DFT results

Formula, Space group, System, Functional, Remark, Result, observed
orthorhombic silica, #33, -, PET-MAD-S 1.6 (machine-learned potential), -, volume 14.7 Å³ per atom, SiO2 (P3121): volume = 12.62 Å³/atom (diffraction)
(100) orthorhombic TiTaSiGe surface, #31, d_slab = 3.5 Å, PET-OMat-S (machine-learned potential), -, surface energy 1.62 J/m², -
rhombohedral HfSiC2, #160, "Y_Hf, 1 in every 7, with +2.25% equibiaxial strain parallel to (0001) in the ordered crystal's frame", PBE, doubtful, net spin moment of the cell 0.999 μB, -
(11-20) trigonal indium aluminum phosphide In3AlP4 surface, #156, d_slab = 8.1 Å, PBEsol, -, ionization energy 5.51 eV, -
monoclinic intermetallic Ag2CuAl, #8, -, PBEsol, -, formation energy -0.08 eV per atom, -
nickel ditelluride, -, "slab model of the (10-10) surface, thickness t ≈ 10 Å", PBEsol, doubtful, height between the outermost atoms 8.600 Å, -
rhombohedral intermetallic HfZrWMo3, #160, "Fe_Mo, 1 out of 12", RPBE, doubtful, largest spin moment on one atom 1.257 μB, -
Mg4CdO5, Immm, -, PBEsol, -, volume 10.2 Å³ per atom, -
Mg2HfZrO6, R3, -, PBEsol, doubtful, hole mass (harmonic mean over directions) 3.049 m_e, -
monoclinic Pd4SiGe3, #6, -, PBEsol, -, density of states within about 0.4 eV of the Fermi level 0.276 states/eV per atom; energy of mixing from PdSi and PdGe in the Pnma structure 3.920 meV/atom, -
rhombohedral Mg5S4Te, #166, -, MACE-MPA-0 (machine-learned potential), -, bulk modulus 65 GPa, -
monoclinic titanium molybdenum nitride Ti3MoN2, #5, -, r2SCAN, -, density of states within about 0.4 eV of the Fermi level 0.667 states/eV per atom, -
cubic Al4As3P, #215, -, PBEsol, -, electron effective mass 0.30 electron masses, -
tetragonal intermetallic WMoCuAl5, #123, "Mn_W, 1 out of 4", PBE, -, density of states within about 0.4 eV of the Fermi level 0.225 states/eV per atom; spin polarisation near the Fermi level 1.97 %; net spin moment of the cell 1.296 μB; largest spin moment on one atom 1.818 μB, -
(11-20) trigonal BeGeAs2 surface, #156, d_slab = 7.6 Å, PBEsol, -, mean distance to the nearest neighbour 2.262 Å; distance between the film's outermost nuclei 6.057 Å; shortest distance between two atoms 2.176 Å, -
InGaMgO4, R3m, "N substituting for O (next to 3 In and 1 Mg), 25% N", PBEsol, -, net spin moment of the cell 1 μB; largest spin moment on one atom 0.716 μB, -
SnGeSeS, Amm2, -, PET-OMAD-S (machine-learned potential), -, formation energy -0.31 eV per atom, -
CuO, P42/mmc, -, PBE, -, lattice constant a 2.944 Å; lattice constant c 5.160 Å; density 5.908 g/cm³; mean distance to the nearest neighbour 1.957 Å; shortest distance between two atoms 1.957 Å, "CuO (tenorite, C2/c): density = 6.4 g/cm³"
(010) orthorhombic lithium indium diselenide surface, #33, d_slab = 12.8 Å, PBE+D3, doubtful: it includes the strain energy of another functional's geometry, surface energy 0.50 J/m², -
rock-salt zinc oxide, -, "Sb_Zn, 1 out of 27", PBE, -, lattice constant a 4.381 Å; mean distance from the doped site to its 6 nearest neighbours 2.283 Å; change in volume per atom 2.990 %, -
niningerite (magnesium sulfide), -, "(001)-oriented surface, d_slab = 12.9 Å", r2SCAN, doubtful: it includes the strain energy of another functional's geometry, surface energy 0.49 J/m², -
monoclinic zirconium titanium tin telluride ZrTi2SnTe8, #10, "two-dimensional crystal, thickness 1 layer", PBE+D3(BJ), -, formation energy -0.41 eV per atom, -
monoclinic platinum nickel silicide PtNi3Si4, #6, "Vac_Ni^0 (site 3 of 3), cell size N_atoms = 32", r2SCAN, -, density of states within about 0.4 eV of the Fermi level 0.289 states/eV per atom, -
monoclinic yttrium scandium chloride YScCl2, #10, -, PBE+D3(BJ), -, formation energy -1.55 eV per atom, -
tetragonal potassium indium telluride KInTe2, #140, -, PBEsol, -, highest zone-centre vibration of the computed cell 183.5 cm⁻¹, -
MgSnCdZnO4, Pmmm, -, PBEsol, -, volume 12.3 Å³ per atom, -
monoclinic hafnium tin oxide HfSn3O8, #10, -, LDA, -, theoretical widest gap near the Fermi level 1.326 eV; theoretical gap between filled and empty levels 1.326 eV, -
orthorhombic sodium gallium fluoride NaGaF4, #63, -, PET-MAD-S 1.6 (machine-learned potential), -, bulk modulus 66 GPa, -
monoclinic Ge9Si, #8, "Vac_Ge^0 (site 6 of 9), cell size N_atoms = 30", r2SCAN, -, mean outward shift of the defect site's first shell of neighbours -0.286 Å; largest shift of a host atom 0.341 Å, -
tetragonal SrCaPBr, #123, -, PBEsol, -, volume 27.4 Å³ per atom, -
(100) tetragonal intermetallic CaMnBi2 surface, #129, d_slab = 4.5 Å, PBEsol, not the ground state; doubtful, spin polarisation near the Fermi level -35.62 %, -
WC-type NbN, P-6m2, "(11-20) surface, 8.9 Å film", PBE, -, mean distance to the nearest neighbour 2.155 Å; distance between the film's outermost nuclei 7.198 Å; shortest distance between two atoms 2.055 Å, -